Computed values

## PbSnSSe (Pmm2)
LDA results
lowest zone-center optical phonon frequency (negative if imaginary): 32.31 cm-1

## NaRbH₂O₂ (Pm)
PBE results
shortest bond length from Rb to its first coordination sphere: 2.963 Å

## thortveitite (scandium disilicate) (C2/m), biaxially strained by +1% in the (001) plane
PET-OMAD-S (machine-learned potential) results
volume per atom: 11.6 Å3/atom
observed: unstrained Sc2Si2O7 (C2/m): volume 11.47 Å³/atom (diffraction)

## alumina (C2/c)
PBEsol results
cell length a: 8.759 Å
unit-cell parameter b: 5.744 Å
lattice parameter c: 5.101 Å
D_calc: 2.894 g/cm^3
⟨d_NN⟩: 1.791 Å
conventional unit-cell parameter β: 114.2 deg
observed: Al2O3 (corundum, R-3c): density 4 g/cm³ (ruby)